Computed values

According to PBEsol, N$_3$VW$_2$ in R32 (remark: without LO-TO splitting) has a highest zone-center phonon of 613 cm⁻¹.
At the rVV10 level, CuC$_4$N$_2$H$_4$Cl$_2$ in C2/m (remark: without LO-TO splitting) shows a highest zone-center phonon of 3142 cm⁻¹.
According to r2SCAN, BiSeO in I4/mmm (remark: without LO-TO splitting) has a highest zone-center phonon of 398 cm⁻¹.
According to vdW-DF-C09, P$_2$STe$_2$ in R$\bar{3}$m (remark: without LO-TO splitting) has a highest zone-center phonon of 337 cm⁻¹.
According to r2SCAN, AuCCoSr$_2$ in P4/mmm (remark: without LO-TO splitting) has a highest zone-center phonon of 695 cm⁻¹.
According to r2SCAN, AtClH$_8$N$_2$ in F$\bar{4}$3m (remark: without LO-TO splitting) has a highest zone-center phonon of 3289 cm⁻¹.
According to r²SCAN+D3(BJ), ordered GaSe$_{0.5}$S$_{0.5}$ in R3m (uniaxial strain ε = -0.5% along [1$\bar{1}$00]) (remark: without LO-TO splitting) has a highest zone-center phonon of 350 cm⁻¹. Experimentally, unstrained GaSe0.5S0.5 (alloy, layered hexagonal, P63/mmc) has a highest zone-centre phonon of 340 cm⁻¹ (Raman spectroscopy).
According to r²SCAN+D3(BJ)-ATM, MgSc$_2$Se$_4$ (magnesium scandium selenide) in I$\bar{4}$2m (remark: without LO-TO splitting) has a highest zone-center phonon of 304 cm⁻¹.